YLaSi2O7 (#5); DFT (PBEsol) (remark: without LO-TO splitting); highest phonon wavenumber at q = 0 (without LO–TO splitting) 983 cm-1
YSc2InN4 (#160); PET-OMAD-S (machine-learned potential) (remark: without LO-TO splitting); highest phonon wavenumber at q = 0 (without LO–TO splitting) 623 cm-1
AgCuPdIn (#216); r²SCAN+rVV10 (remark: without LO-TO splitting); highest phonon wavenumber at q = 0 (without LO–TO splitting) 177 cm-1
KLaRu2O6 (Imm2); MACE-MPA-0 (machine-learned potential) (remark: without LO-TO splitting); highest phonon wavenumber at q = 0 (without LO–TO splitting) 579 cm-1
alpha-Ti (P63/mmc), +2.4% biaxial strain in the (0001) plane, other dimensions held; MEAM (force field) (remark: without LO-TO splitting); highest phonon wavenumber at q = 0 (without LO–TO splitting) 239 cm-1
alpha-Zr (#194); WC (remark: without LO-TO splitting); highest phonon wavenumber at q = 0 (without LO–TO splitting) 162 cm-1
Ga2S3 (#167); MACE-MPA-0 (machine-learned potential) (remark: without LO-TO splitting); highest phonon wavenumber at q = 0 (without LO–TO splitting) 325 cm-1; vs expt.: Ga2S3 (Cc): highest zone-centre phonon = 411 cm⁻¹ (powder, infrared spectroscopy)
SnSiC2 (#156); SevenNet-l3i5 (machine-learned potential) (remark: without LO-TO splitting); highest phonon wavenumber at q = 0 (without LO–TO splitting) 847 cm-1
MoVC (#156); PET-OMat-S (machine-learned potential) (remark: without LO-TO splitting); highest phonon wavenumber at q = 0 (without LO–TO splitting) 652 cm-1
Si2N2O (Cmc21); MACE-MPA-0 (machine-learned potential) (remark: without LO-TO splitting); highest phonon wavenumber at q = 0 (without LO–TO splitting) 1030 cm-1
ScSbO4 (P-4m2); MACE-MPA-0 (machine-learned potential) (remark: without LO-TO splitting); highest phonon wavenumber at q = 0 (without LO–TO splitting) 634 cm-1
anatase TiO2 (I41/amd), +1% uniaxial strain along [001]; revPBE (remark: without LO-TO splitting); highest phonon wavenumber at q = 0 (without LO–TO splitting) 599 cm-1; vs expt.: unstrained TiO2 (anatase, I41/amd): highest zone-centre phonon = 639 cm⁻¹ (powder, Raman)
Fe2CoPt3Ni2 (#65); EAM (force field) (remark: without LO-TO splitting); highest phonon wavenumber at q = 0 (without LO–TO splitting) 260 cm-1
Sr2RuSnO6 (#87); MACE-MPA-0 (machine-learned potential) (remark: without LO-TO splitting); highest phonon wavenumber at q = 0 (without LO–TO splitting) 681 cm-1
spinel Y2CdS4 (Fd-3m); r2SCAN meta-GGA (remark: without LO-TO splitting); highest phonon wavenumber at q = 0 (without LO–TO splitting) 335 cm-1
MoSeTe (P63mc); MACE-MPA-0+D3(BJ) (machine-learned potential) (remark: without LO-TO splitting); highest phonon wavenumber at q = 0 (without LO–TO splitting) 305 cm-1